rhombohedral Cr2Se3: calculated and measured properties

Lattice constant c
- calculated, PBEsol: 17.19 Å
- calculated, r2SCAN: 17.66 Å
- calculated, PBE: 17.62 Å
- expt.: 17.38 Å (rhombohedral, NiAs-derived, hexagonal setting)

Longitudinal speed of sound
- calculated, r2SCAN: 4.64 km/s
- expt.: 4.1 km/s
- expt.: 4.098 km/s (polycrystal, quoted from Zhang et al.)

Lattice constant a
- calculated, PBEsol: 6.239 Å
- calculated, r2SCAN: 6.334 Å
- calculated, PBE: 6.345 Å
- expt.: 6.25 Å (diffraction)